Simulation summary

r2SCAN meta-GGA run on Fe2Ga3 (space group P-3m1) finished: bulk elastic modulus = 108 GPa
r2SCAN meta-GGA run on ErPt2Si2 (space group #129) finished: bulk elastic modulus = 171 GPa
r2SCAN meta-GGA run on ErCu4Au (space group F-43m) finished: bulk elastic modulus = 136 GPa
r2SCAN meta-GGA run on BaNi4TlAs4 (space group #65) finished: bulk elastic modulus = 59 GPa
r2SCAN meta-GGA run on Tb2FeCo2 (space group #71) finished: bulk elastic modulus = 94 GPa
r2SCAN meta-GGA run on Th2Al2C3 (space group #58) finished: bulk elastic modulus = 149 GPa
r2SCAN meta-GGA run on MgIn2GeN4 (space group #7) finished: bulk elastic modulus = 150 GPa
r2SCAN meta-GGA run on Ti11OsB24 (space group #166) finished: bulk elastic modulus = 265 GPa
r²SCAN+rVV10 run on Hf3AuN (space group Pm-3m) finished: bulk elastic modulus = 192 GPa
r2SCAN meta-GGA run on Ag2ZnSiTeS3 (space group #8) finished: bulk elastic modulus = 60 GPa
r2SCAN meta-GGA run on YIrO4 (space group #14) finished: bulk elastic modulus = 154 GPa
r2SCAN meta-GGA run on LuScSiO5 (space group #15) finished: bulk elastic modulus = 134 GPa
r²SCAN+rVV10 run on C5N4 (space group R3c) finished: bulk elastic modulus = 11 GPa [measured: bulk modulus = 4.4 GPa (equation of state under compression)]
r2SCAN meta-GGA run on Hf2Ti2N3 (space group C2/m) finished: bulk elastic modulus = 232 GPa
r2SCAN meta-GGA run on A15 Cr3Ge finished: bulk elastic modulus = 72 GPa
r²SCAN+rVV10 run on (H3O)UVO6 (space group #14) finished: bulk elastic modulus = 46 GPa
r2SCAN meta-GGA run on V2Pt3 (space group #139) finished: bulk elastic modulus = 227 GPa
r2SCAN meta-GGA run on CuZr12Sn3O32 (space group #217) finished: bulk elastic modulus = 226 GPa
r²SCAN+rVV10 run on Tl2PbHfSe4 (space group #15) finished: bulk elastic modulus = 44 GPa
r2SCAN meta-GGA run on Ni3IrGe4 (space group #6) finished: bulk elastic modulus = 160 GPa
r²SCAN+U run on YCr(BO3)2 (space group R-3) finished: bulk elastic modulus = 177 GPa
r2SCAN meta-GGA run on LuPt2Ge (space group #63) finished: bulk elastic modulus = 164 GPa
DFT (PBEsol) run on Sc3SnB (space group Pm-3m) finished: bulk elastic modulus = 89 GPa
r²SCAN+U run on LiCrTiO4 (space group #95) finished: bulk elastic modulus = 137 GPa